DFT results

Task: estimate the r2SCANh result for bismuth(III) fluoride in P6_3/mmc.
Answer: onset of the high-absorption region (α ≥ 10/μm) 6.678 eV, reflectivity R(λ = 589 nm) 9.203 %, real part of the complex refractive index at 589 nm 1.871, extinction coefficient k at 589 nm 0.000, real part of the complex refractive index at 193 nm 2.613 and extinction coefficient k at 193 nm 0.001
Experimentally, BiF3 (phase not stated) has a refractive index of 1.74 (at 589 nm).

Task: estimate the MS-PBEl result for NdNi4Sn in Cmmm.
Answer: net magnetic moment μ 0.50 μ_B/atom

Q: What does DFT-LDA give for Sc3CoMn2 in P4/mmm (remark: doubtful: it includes the strain energy of another functional's geometry)?
A: The formation energy is 0.01 eV/atom.

Task: estimate the DFT (PBEsol) result for PdSn3 in Cmce ((001) biaxial strain, ε = -0.5%).
Answer: cell volume per atom 22.2 Å^3/atom
Measurements on unstrained PdSn3 (Cmce) find a volume of 22.60 Å³/atom (diffraction).

Task: estimate the PET-OMat-S (machine-learned potential) result for V4Nb5 in I4/mmm.
Answer: single-crystal elastic constant C11 211.9 GPa, single-crystal elastic constant C12 145.5 GPa, single-crystal elastic constant C13 142.0 GPa, single-crystal elastic constant C33 209.2 GPa and single-crystal elastic constant C44 -12.32 GPa

Task: estimate the HSE06 hybrid DFT result for Zr3TiSb2As2 in P-3m1 (ordered P3m1 structure with 5% unlike-atom pairs) (remark: doubtful: it includes the strain energy of another functional's geometry).
Answer: formation energy -1.08 eV/atom

Q: What does HSE06 hybrid DFT give for FrCrS2 in R-3m (↑↑↓↓ spin order)?
A: The net magnetic moment μ is 0.00 μ_B/atom.

Q: What does MACE-MPA-0 (machine-learned potential) give for TiV2Mn in Fm-3m?
A: The lowest zone-center optical phonon frequency (negative if imaginary) is 180.1 cm⁻¹.

Task: estimate the DFT (PBEsol) result for Sc2C2N4O in C2/c (remark: doubtful).
Answer: direction-averaged hole mass mh (harmonic mean) 1.642 m_0

Task: estimate the r2SCAN meta-GGA result for SrGeP2O8 in C2/m.
Answer: a 7.852 Å, cell length b 5.089 Å, unit cell dimension c 7.353 Å, D_calc 3.970 g/cm^3, mean NN distance 1.642 Å and conventional unit cell angle β 94.32 degrees

Task: estimate the SevenNet-0 (machine-learned potential) result for Y5Ti3N8 in I4/mmm (ordered C2/m structure with 58% unlike-atom pairs).
Answer: cell volume per atom 12.8 Å^3/atom

Q: What does LAK give for WRu5Al4 in P4/mmm?
A: The DOS near EF (about ±0.2 eV) is 0.678 states/eV per atom.

Q: What does r2SCAN meta-GGA give for V2Ru in P-3m1?
A: The DOS near EF (about ±0.2 eV) is 0.733 states/eV per atom and the mean Fermi velocity ⟨vF⟩ is 4.280 10⁵ m/s.

Q: What does r2SCAN+D3(BJ) give for Hf2Te3SeCl4 in Cm?
A: The formation energy is -1.36 eV/atom.

Q: What does vdW-DF3-opt2 give for Cs2NaP in P6_3/mmc?
A: The lowest zone-center optical phonon frequency (negative if imaginary) is 33.46 cm⁻¹.

Task: estimate the WC result for HfWMn4 in F-43m (constrained to the TiWMn4 lattice).
Answer: calculated energy band gap 0.00 eV

Q: What does MACE-MPA-0 (machine-learned potential) give for MnFeCo3Ni3 in Cccm ((001) biaxial strain, ε = -2%)?
A: The energy relative to the unstrained structure is 7.555 meV per atom and the average of the two in-plane principal stresses (tension taken as positive) is -5.739 GPa.

Task: estimate the MGGAC result for calcite-type gallium orthoborate (constrained to the IrBO3 lattice).
Answer: onset of the high-absorption region (α ≥ 10/μm) 6.566 eV, reflectivity R(λ = 589 nm) 8.380 %, real part of the complex refractive index at 589 nm 1.815, extinction coefficient k at 589 nm 0.000, real part of the complex refractive index at 193 nm 2.207 and extinction coefficient k at 193 nm 0.116

Task: estimate the r2SCAN+D3(BJ) result for HfZrV6Ge4 in Amm2 (+2.4% biaxial strain in the (001) plane, other dimensions held) (remark: doubtful: the average over energy may be far from the value at the Fermi level itself, and can even change the other way).
Answer: DOS near EF (about ±0.4 eV) 0.533 states/eV per atom

Q: What does DFT (PBEsol) give for chromium ditelluride in C2/m (up-up-down spin configuration)?
A: The DOS near EF (about ±0.4 eV) is 0.591 states/eV per atom, the spin polarization near the Fermi level is 16.59 % and the maximum local spin moment is 2.618 μB.

Task: estimate the HSE03 result for Ti2Mo3 in R-3m (constrained to the V2Mo3 lattice).
Answer: DOS near EF (about ±0.2 eV) 0.715 states/eV per atom

Task: estimate the MS2 result for V3Mo3RhGa in R3.
Answer: DOS near EF (about ±0.2 eV) 1.199 states/eV per atom

Task: estimate the MS-B86bl result for HfPtO4 in Cmmm.
Answer: effective mass of electrons 0.38 m_0

Q: What does r2SCAN meta-GGA give for UIr6Ge6 in P6/mmm (remark: not the ground state)?
A: The net magnetic moment μ is 0.17 μ_B/atom.

Task: estimate the DFT-LDA result for Cs2SiH6 in Fm-3m.
Answer: cell volume per atom 15.3 Å^3/atom

Q: What does HSE06 hybrid DFT give for Hf4BN3 in Pm-3m (remark: doubtful: it includes the strain energy of another functional's geometry)?
A: The formation energy is -1.67 eV/atom.

Q: What does HSE06 hybrid DFT give for Zr3Fe2Au in P4/mmm?
A: The DOS near EF (about ±0.2 eV) is 0.421 states/eV per atom.

Task: estimate the DFT (PBEsol) result for Ir2Al3 in I4/mmm.
Answer: cell volume per atom 13.9 Å^3/atom

Task: estimate the DFT (PBEsol) result for Y3Sc3AsS5 in Cm.
Answer: formation energy -1.98 eV/atom

Task: estimate the evGW0@r2SCAN result for CsNaO8BrCl in R3m.
Answer: calculated Eg (direct) 8.415 eV and optical transition energy (median) 16.68 eV

Q: What does MACE-MPA-0 (machine-learned potential) give for MnPd4Au in P-1?
A: The formation energy is -0.19 eV/atom.

Task: estimate the DFT (PBEsol) result for PdIn2Br4Cl2 in I4/mmm (uniaxial strain ∥ [001]: -1.5%, transverse dimensions constant).
Answer: energy relative to the unstrained structure 0.858 meV per atom and uniaxial stress (+ tensile, − compressive) -0.451 GPa